First-principles data

formula	space group	case	theory	remark	result	expt.
tungsten dioxide	Pa3̄, no. 205	-	PBEsol	-	bulk modulus 314 GPa	-
lead titanium oxide	Pm3̄m, no. 221	on the lattice of PbHfO3	LDA	-	mean distance to the nearest neighbour 2.200 Å; mean distance from the Ti site to its 6 nearest neighbours 2.032 Å	-
ordered Sn₀.₂Si₀.₈C	Imm2, no. 44	-	MS2	-	calculated smallest direct gap 1.214 eV	-
ordered Hf₀.₅Zr₀.₅O₂	I4₁/a, no. 88	-	MACE-MPA-0+D3(BJ) (machine-learned potential)	-	energy relative to the C2/m structure -24.33 meV/atom	-
InAsS₄	-	two-dimensional structure, +2% biaxial strain in its plane	PBE+D3	doubtful: the average over energy may be far from the value at the Fermi level itself, and can even change the other way	density of states within about 0.2 eV of the Fermi level 0.384 states/eV per atom	-
GeBrI	-	two-dimensional structure, +1% biaxial strain in its plane	HSE06@PBE	-	calculated band gap 3.03 eV	-
Sn₃Ca₂BaO₉	P4/mmm, no. 123	-	PBEsol	-	formation energy -2.24 eV/atom	-
2H-CuInO2	P63/mmc	+0.8% biaxial strain in the (11-20) plane	PET-MAD-S 1.6+D3(BJ) (machine-learned potential)	-	volume 13.6 Å³/atom	unstrained CuInO2 (R-3m): volume 13.60 Å³/atom (diffraction)